DFT results

1. Hf4NiPd7Zn4 (P-43m), on the lattice of Hf4NiPd7Sn4: HSE06 calculated energy band gap 0.00 eV
2. Cd1 Ge1 O6 Te1 (#149): MN15 calculated energy band gap 5.75 eV
3. Ag1 La3 O6 (#10): r2SCAN calculated energy band gap 1.38 eV
4. Ta2MoO6 (P-31m): PBEsol+U calculated energy band gap 0.00 eV
5. ordered GaTe0.25S0.75 (#6), sheared by +1.12% between the [100] and [010] axes: rev-vdW-DF2 calculated energy band gap 0.86 eV
6. Ir3Pd (Pmmn): PBEsol+DMFT calculated energy band gap 0.00 eV
7. La2 Lu1 O9 Y3 (#156): HSE06 calculated energy band gap 5.56 eV
8. Gd1 Sn3 (#123), -1% [110] uniaxial strain: MS0 calculated energy band gap 0.00 eV
9. Bi1 La1 Sb1 Y1 (#160), -2% [11-20] uniaxial strain: HISS+SOC calculated energy band gap 0.00 eV
10. Ge4 Ni4 Ti3 (#71), +1% equibiaxial strain in (001): r2SCAN calculated energy band gap 0.00 eV
11. Al1 F6 Ni1 Tl1 (#149), +2.4% equibiaxial strain in (0001): GW (G0W0 from r2SCAN) (remark: doubtful: the step to a band edge, which was taken from another method's bands, may not hold here) calculated energy band gap 7.80 eV
12. Ba1 Ge1 Rh1 Sr1 (#160), -3% equibiaxial strain in (0001): optB88-vdW calculated energy band gap 0.00 eV
13. beta-TeO2 (#61), at 6 GPa: HSE06+D3 calculated energy band gap 3.25 eV [experimental value: TeO2 (Pbca) at ambient pressure: optical gap = 3.7 eV (optical absorption)]
14. Fe1 Nb5 (#12): r2SCAN calculated energy band gap 0.00 eV
15. cubic HfO2 (Fm-3m): HSE06 calculated energy band gap 5.41 eV [experimental value: HfO2 (phase not stated): band gap = 5.65 eV (indirect)]
16. O1 Ra1 (#186): HSE06 calculated energy band gap 2.36 eV
17. Ge5 Mg2 O8 Zn1 (#99), at 1.5 GPa: B3LYP calculated energy band gap 1.81 eV
18. La3Ag3Sb4 (I-43d), on the lattice of La3Au3Sb4: GW (G0W0 from HSE06) calculated energy band gap 0.99 eV
19. Al2 Se3 (#109): DD-r2SCANH calculated energy band gap 4.19 eV [experimental value: Al2 Se3 (defect wurtzite, P63mc): band gap = 3.1 eV (300 K)]
20. Na2LiCu3C6 (R32), on the lattice of Na2LiAu3C6: DSH calculated energy band gap 4.65 eV
21. ordered Mg0.5Zn0.5Ag (#123), at the lattice parameters of MgAg2Sn: HSE06 calculated energy band gap 0.00 eV
22. Lu3CP (Cmcm): HSE12 calculated energy band gap 0.00 eV
23. MoMnAs (P42/mmc): HSE06 calculated energy band gap 0.00 eV
24. Ag3 Cu1 Hg2 S8 Si2 (#1): M06-HF calculated energy band gap 6.99 eV